Formula	Space group	Case	Functional	Remark	Result	experiment
Sr4MoAlO8	Cmmm	neutral O vacancy (next to 1 Mo), 28-atom cell, from the pure elements	r2SCAN	-	ΔEf 5.79 eV	-
tetragonal AuLaBa2(110) surface	P4mm	8.3 Å thick	r2SCAN	-	surface energy per unit area 0.45 J/m^2	-
orthorhombic WMg3N3(001) surface	Cmcm	8.9 Å thick	PBEsol	-	average DOS within approximately ±0.2 eV of the Fermi level 0.267 states/eV per atom	-
Sb4AsTe7	P-3m1	-	r2SCAN-L	doubtful: it includes the strain energy of another functional's geometry	E_form -0.04 eV per atom	-
Pt12AuSb3	P4/mmm	neutral Sb interstitial, 32-atom cell	r2SCAN	doubtful: the cell's symmetry or starting geometry may have kept it from a lower structure	maximum atomic displacement in the host lattice 1.058 angstrom	-
triclinic ScSeS	P-1	neutral V_{S}, 36 atoms per supercell	r2SCAN	-	avg. 1NN radial relaxation around the defect (+ outward, − inward) 0.354 angstrom; maximum atomic displacement in the host lattice 0.481 angstrom	-
orthorhombic AgScBaS2Se(110) surface	Cmcm	11.5 Å thick	HISS	-	IP 5.34 eV	-
tetragonal VTiC	I-4m2	-	MACE-MPA-0 (machine-learned potential)	-	E_form -0.52 eV per atom	-
tetragonal CoRuMoTi3	P4mm	-	PBEsol+DMFT	-	largest persistent d-electron local moment in the paramagnet 0.262 μB; maximum short-time (τ = 0) d-shell moment 1.756 μB	-
W3Mo	P4/mmm	neutral W-on-Mo antisite, 32-atom cell	HSE06	-	average DOS within approximately ±0.4 eV of the Fermi level 0.345 states/eV per atom	-
MgPt3	I4/mmm	neutral Pt-on-Mg antisite, 32-atom cell, Mg-rich	SevenNet-0 (machine-learned potential)	-	ΔEf 3.19 eV	-
purple plague (AuAl2)	-	Mg_{Al}, 12.5% Mg-doped	MS2	doubtful	average DOS within approximately ±0.4 eV of the Fermi level 0.369 states/eV per atom	-
monoclinic Zn2Sr2As3	C2/m	Cd_{Zn} (site 1 of 2), substitution level 1/12	HSE06	-	calculated width of the largest electronic gap close to EF 0.674 eV; calculated HOMO-LUMO gap 0.674 eV	-
tetragonal CuCa2Sb	I4/mmm	-	PBEsol	-	stiffness matrix element C44 25.77 GPa; VRH Poisson's ratio 0.244; aggregate compressional wave velocity VP 4.316 km s⁻¹; vt (polycrystal) 2.512 km s⁻¹; θD from elastic constants 285.1 K	-
Mg2NiS3O	Amm2	-	HSE06	doubtful: it includes the strain energy of another functional's geometry	E_form -1.09 eV per atom	-
orthorhombic SrZnO2 (strontium zinc oxide)	Pnma	(100) face, 5.8 Å thick	LDA	doubtful: the cells may differ in a second way, such as a distortion that only some of them made, so their differences needn't come from the stated change	calculated bandgap 1.74 eV	SrZnO2 (Pnma): band gap 3.95 eV (nanostructure, optical absorption edge)
VGa2	Fddd	-	PBEsol	-	E_form -0.08 eV per atom	-
Ba6Ge2O	P21/c	Cl substituting for O, 1 in 4	r2SCAN	-	net magnetic moment of the simulation cell (spin only) 1 μB; largest local spin magnetic moment μ_spin 0.042 μB	-
tetragonal In4CuMg	I4/mcm	-	rev-vdW-DF2	-	average DOS within approximately ±0.4 eV of the Fermi level 0.317 states/eV per atom	-
trigonal AlCuNiZr	P-3m1	neutral Zr_{Cu}, 32 atoms per supercell	r2SCAN	-	average DOS within approximately ±0.4 eV of the Fermi level 0.543 states/eV per atom	-
monoclinic Sb2S3 (antimony trisulfide)	P21/m	two-dimensional structure, 1L	r2SCAN+D3(BJ)	-	me* 0.17 m0	-
cubic Nb4SrLi3O12	Im-3	-	r2SCAN+D3(BJ)-ATM	-	average DOS within approximately ±0.4 eV of the Fermi level 0.147 states/eV per atom	-
tetragonal Al3CoRu2	P4/nmm	-	SevenNet-0 (machine-learned potential)	-	B0 188 GPa	-
B2 CuPd	-	Au_{Pd}, substitution level 1/16	r2SCAN	-	length of lattice vector a 2.985 angstrom; average distance from the dopant site to its 8 nearest neighbors 2.609 angstrom; volumetric strain based on volume per atom 0.514 %	-
SrMg2H6	P-31m	-	HSE06	-	calculated bandgap 3.99 eV	-
orthorhombic ZrAgYS4	Imma	neutral V_{S} (next to 1 Ag, 1 Y and 2 Zr), 28-atom supercell, referenced to the pure elements	PBEsol	-	ΔEf 3.40 eV	-
tetragonal Cu2Ta3	I4/mmm	-	EAM (force field)	-	B0 127 GPa	-
monoclinic AgRbO2	C2/c	-	r2SCAN	-	average volume per atom 21.9 Å3/atom	-
monoclinic Ni3Ag2CuO6	C2/m	-	PBEsol+DMFT	-	largest persistent d-electron local moment in the paramagnet 1.315 μB; maximum short-time (τ = 0) d-shell moment 1.627 μB; quasiparticle mass enhancement 1/Z 3.563	-
GaAlTe3	Cc	-	HSE06	-	average volume per atom 32.2 Å3/atom	-
Cu2MoSe4	I-42m	W substituting for Mo, 1 in 5	rVV10	-	substitution energy E_sub 0.19 eV	-
tetragonal ScOF (scandium oxyfluoride)	P41212	Cl_{O}, 12.5% Cl-doped	HSE06	doubtful: this method may have relaxed the cell to another structure than the given one	calculated width of the largest electronic gap close to EF 5.266 eV; calculated HOMO-LUMO gap 0.957 eV; largest local spin magnetic moment μ_spin 0.587 μB	-